DFT results

| formula | symmetry | functional | mean atomic volume [Å³ per atom] | observed |
|---|---|---|---|---|
| tetragonal CsIF8 | P4/nmm, #129 | r²SCAN | 15.9 | - |
| Li2SrCu2P2 | R-3m | r²SCAN | 16.3 | - |
| Nb5VRu4 | C2/m | r²SCAN | 15.7 | - |
| monoclinic Yb2OS2 | P21/c, #14 | r²SCAN | 18.6 | - |
| orthorhombic Sr2BiSnS5 | Cmc21, #36 | r2SCAN+rVV10 | 25.5 | - |
| triclinic C20H20MnN2O8 | P-1, #2 | r2SCAN+rVV10 | 8.9 | - |
| hexagonal Ti6SiAs2 | P-62m, #189 | r²SCAN | 15.9 | - |
| orthorhombic CrMnFe14 | Cmmm, #65 | r²SCAN | 11.9 | - |
| AgCrP2O7 | P21/c | r2SCAN+U | 11.7 | - |
| trigonal MoAlGe | P3212, #153 | r²SCAN | 14.9 | - |
| LaIr3Ga2 | P6/mmm | r²SCAN | 17.7 | - |
| Mn3Pt7 | C2/m | r²SCAN | 14.9 | - |
| Na2Bi2PaSe6 | C2/m | r2SCAN+rVV10 | 28.5 | - |
| orthorhombic Pt6Cu5B | Immm, #71 | r²SCAN | 13.0 | - |
| triclinic LiAg2CuCl6 | P1, #1 | r2SCAN+U | 21.9 | - |
| cubic Ca6Bi2NS | Fm-3m, #225 | r2SCAN+rVV10 | 26.2 | - |
| Cm | Fm-3m | r²SCAN | 31.2 | - |
| tetragonal Ca2AgGa7 | P4mm, #99 | r²SCAN | 19.8 | - |
| monoclinic Y6Sn2SbSe3 | C2/m, #12 | r2SCAN+rVV10 | 26.9 | - |
| SrSO4 | Pnma | r²SCAN | 14.0 | volume = 12.83 Å³/atom (diffraction) |
| tetragonal CoPd12Cu3 | P4/mmm, #123 | r²SCAN | 14.2 | - |
| tetragonal Cs2ZrI2Br4 | I4/mmm, #139 | r2SCAN+rVV10 | 38.0 | - |
| orthorhombic LiMnO4 | Cmcm, #63 | r²SCAN | 11.9 | volume = 12.27 Å³/atom (diffraction) |
| La3Rh4Si4 | I-43m | r²SCAN | 19.6 | - |